Calculations on a sheet of BN (P-6m2) (4 layers) with PBE0@PBE yield a calculated band gap of 6.42 eV. When BN (P-6m2) is measured, the optical gap is 5.83 eV (film, 1 layer, UV-vis absorption).
With PBEsol, we obtain for a (100) slab of tetragonal GeO2 (germanium dioxide) (P43212) (5.0 Å thick film) a calculated band gap of 3.46 eV. As measured, bulk GeO2 (rutile, P42/mnm) has a band gap of 4.68 eV (10 K, optical absorption).
With HSE06, we obtain for rhombohedral GeSb2Se4 (R3m) (remark: doubtful: the step to a band edge, which was taken from another method's bands, may not hold here) a calculated band gap of 0.33 eV.
With PW91, we obtain for a (001) slab of orthorhombic FeSb2 (iron diantimonide) (Pnnm) (6.2 Å thick film) (remark: doubtful) a calculated band gap of 0.00 eV. Measurements on bulk FeSb2 (marcasite, orthorhombic Pnnm) find a band gap of 0.03 eV (single crystal, four-probe resistivity).
With PBEsol, we obtain for triclinic W12TaMo (P-1) a calculated band gap of 0.00 eV.
With PBEsol+D3, we obtain for triclinic Se5S4 (P1) a calculated band gap of 0.90 eV.
Calculations on AlH3 (Pnnm) with LDA yield a calculated band gap of 2.79 eV. As measured, AlH3 (R-3c) has an optical gap of 3.72 eV (powder, UV-vis diffuse reflectance absorption edge).
With WC, we obtain for a (110) slab of cubic LiMg2Pt (Fm-3m) (4.5 Å thick film) a calculated band gap of 0.00 eV.
Calculations on orthorhombic RbO (Immm) with HSE06@PBE yield a calculated band gap of 3.51 eV.
Calculations on orthorhombic HfTi3N4 (Cmmm) with PBE yield a calculated band gap of 0.00 eV.
Calculations on orthorhombic YSc2InN4 (Pmm2) with PBE yield a calculated band gap of 0.74 eV.
With PBE, we obtain for trigonal KLiNb2Se4 (P-3m1) a calculated band gap of 0.71 eV.